Computed values

NbS2 [Pa-3] was studied in r²SCAN+D3(BJ), where its volume equals 19 Å3/atom.

Within DFT (PBEsol), MnPd [P4/mmm] is found to have a volume of 14 Å3/atom. Experiment gives it a volume of 14.84 Å³/atom (diffraction).